First-principles data

[LDA] tetragonal AgCuAl2 [P4mm, tetragonal]: mean atomic volume = 14.5 Å³/atom
[LDA] trigonal MoHfC2 [P-3m1, trigonal]: mean atomic volume = 11.4 Å³/atom
[PET-OMAD-S (machine-learned potential)] tetragonal GeSb2S4 [I-4m2, tetragonal] (remark: without LO-TO splitting): highest-frequency Γ mode without LO–TO splitting = 227 1/cm
[PBE+D3(BJ)] hexagonal FeTaP2I2 [P-6m2, hexagonal], -0.8% (0001) biaxial strain: mean atomic volume = 20.1 Å³/atom
[PBEsol] Y2ScInN4 [R3m]: lowest Γ-point phonon frequency excluding acoustic modes (imaginary reported as negative) = 91.34 1/cm, mean high-frequency relative permittivity = 10.04, n_∞ (orientational average) = 3.168
[MACE-MPA-0 (machine-learned potential)] antiperovskite ZnCNi3: formation enthalpy = -0.08 eV/atom
[PBE0] HfSi2O6 [C222], -1.6% biaxial strain in the (100) plane: theoretical band-gap energy = 7.34 eV
[CHGNet 0.3.0 (machine-learned potential)] hexagonal Fe6SnAs [P-6m2, hexagonal], -1% (0001) biaxial strain: mean atomic volume = 12.9 Å³/atom
[r²SCANh] vacancy-ordered double perovskite Cs2SnCl6 [Fm-3m], -1.2% biaxial strain in the (001) plane: theoretical direct gap E_g,dir = 3.898 eV; vs measured: unstrained Cs2SnCl6 (Fm-3m): optical gap = 4.66 eV (diffuse reflectance)
[PBE] trigonal W2V2Se3Te5 [P3m1, trigonal], without spin polarization (remark: doubtful): DOS within ~0.4 eV of E_F = 0.495 states/eV per atom
[Tersoff (force field)] GeSi2 [I-4m2], -2% uniaxial strain along [001]: lowest Γ-point phonon frequency excluding acoustic modes (imaginary reported as negative) = 148.2 1/cm
[r2SCAN] monoclinic Sc3In3AlN7 [Cm, monoclinic], +2% (001) biaxial strain: maximum first-shell bond length around aluminum = 2.254 Å, relative change in the (001) interplanar spacing = -0.991 %